Computed values

Task: estimate the a learned potential, at 300 K with vibrations, on a structure that the potential relaxed and DFT didn't result for CaPrPdZn3 [Cm].
Answer: V(300 K) from an ML potential including phonons 21.05 A^3/atom

Task: estimate the a learned potential, at 300 K with vibrations, on a structure that the potential relaxed and DFT didn't result for Pr2MgAg3Au4 [R-3m].
Answer: V(300 K) from an ML potential including phonons 20.97 A^3/atom

Q: What does a learned potential, at 300 K with vibrations, on a structure that the potential relaxed and DFT didn't give for InMo3Te3 [P6_3/m]?
A: The V(300 K) from an ML potential including phonons is 25.07 A^3/atom.

Q: What does a learned potential, at 300 K with vibrations, on a structure that the potential relaxed and DFT didn't give for La3VSb5 [P6_3/mcm]?
A: The V(300 K) from an ML potential including phonons is 27.23 A^3/atom.

Q: What does a learned potential, at 300 K with vibrations, on a structure that the potential relaxed and DFT didn't give for paolovite (Pd2Sn)?
A: The V(300 K) from an ML potential including phonons is 16.45 A^3/atom.

Task: estimate the a learned potential, at 300 K with vibrations, on a structure that the potential relaxed and DFT didn't result for LaPdGe [Imm2].
Answer: V(300 K) from an ML potential including phonons 21.57 A^3/atom

Task: estimate the a learned potential, at 300 K with vibrations, on a structure that the potential relaxed and DFT didn't result for scheelite-type holmium chromate.
Answer: V(300 K) from an ML potential including phonons 11.69 A^3/atom
Experimentally, it has a volume of 11.74 Å³/atom (diffraction).

Task: estimate the a learned potential, at 300 K with vibrations, on a structure that the potential relaxed and DFT didn't result for SrOs4Sb12 [Im-3].
Answer: V(300 K) from an ML potential including phonons 24.00 A^3/atom

Task: estimate the a learned potential, at 300 K with vibrations, on a structure that the potential relaxed and DFT didn't result for Ni3CoO4 [R-3m].
Answer: V(300 K) from an ML potential including phonons 9.26 A^3/atom

Task: estimate the a learned potential, at 300 K with vibrations, on a structure that the potential relaxed and DFT didn't result for ErGa3 [Pm-3m].
Answer: V(300 K) from an ML potential including phonons 18.94 A^3/atom
Measurements on ErGa3 (Pm-3m) find a volume of 18.67 Å³/atom (diffraction).

Task: estimate the a learned potential, at 300 K with vibrations, on a structure that the potential relaxed and DFT didn't result for MnZnB4 [Pbam].
Answer: V(300 K) from an ML potential including phonons 8.78 A^3/atom

Task: estimate the a learned potential, at 300 K with vibrations, on a structure that the potential relaxed and DFT didn't result for CaCu4P2 [P4_2/mnm].
Answer: V(300 K) from an ML potential including phonons 14.53 A^3/atom

Task: estimate the a learned potential, at 300 K with vibrations, on a structure that the potential relaxed and DFT didn't result for Yb2Pb [P63/mmc].
Answer: V(300 K) from an ML potential including phonons 29.92 A^3/atom
In the lab, Yb2Pb (Pnma) shows a volume of 31.09 Å³/atom (diffraction).

Q: What does a learned potential, at 300 K with vibrations, on a structure that the potential relaxed and DFT didn't give for MgIrAl [F-43m]?
A: The V(300 K) from an ML potential including phonons is 17.85 A^3/atom.

Task: estimate the a learned potential, at 300 K with vibrations, on a structure that the potential relaxed and DFT didn't result for La2Ir3Ge4 [Cmcm].
Answer: V(300 K) from an ML potential including phonons 19.42 A^3/atom

Q: What does a learned potential, at 300 K with vibrations, on a structure that the potential relaxed and DFT didn't give for MgNi2RuB2 [P6_222]?
A: The V(300 K) from an ML potential including phonons is 10.75 A^3/atom.

Q: What does a learned potential, at 300 K with vibrations, on a structure that the potential relaxed and DFT didn't give for Mn3BN [Cmcm]?
A: The V(300 K) from an ML potential including phonons is 9.47 A^3/atom.

Task: estimate the a learned potential, at 300 K with vibrations, on a structure that the potential relaxed and DFT didn't result for Zr3Ti2NiSb3 [P63/mcm].
Answer: V(300 K) from an ML potential including phonons 19.25 A^3/atom

Q: What does a learned potential, at 300 K with vibrations, on a structure that the potential relaxed and DFT didn't give for Zr3B4C [R-3m]?
A: The V(300 K) from an ML potential including phonons is 10.93 A^3/atom.

Q: What does a learned potential, at 300 K with vibrations, on a structure that the potential relaxed and DFT didn't give for Zn8I2O15 [P-31m]?
A: The V(300 K) from an ML potential including phonons is 10.66 A^3/atom.

Q: What does a learned potential, at 300 K with vibrations, on a structure that the potential relaxed and DFT didn't give for potassium telluride (K2Te) [Pnma]?
A: The V(300 K) from an ML potential including phonons is 40.64 A^3/atom.
As measured, K2Te (Fm-3m) has a volume of 45.15 Å³/atom (diffraction).

Task: estimate the a learned potential, at 300 K with vibrations, on a structure that the potential relaxed and DFT didn't result for La3Au3Sb4 [I-43d].
Answer: V(300 K) from an ML potential including phonons 25.84 A^3/atom

Task: estimate the a learned potential, at 300 K with vibrations, on a structure that the potential relaxed and DFT didn't result for Ir5Zn2GeB2 [P4/mbm].
Answer: V(300 K) from an ML potential including phonons 12.67 A^3/atom

Q: What does a learned potential, at 300 K with vibrations, on a structure that the potential relaxed and DFT didn't give for Zr5Pb3N [P6_3/mcm]?
A: The V(300 K) from an ML potential including phonons is 20.21 A^3/atom.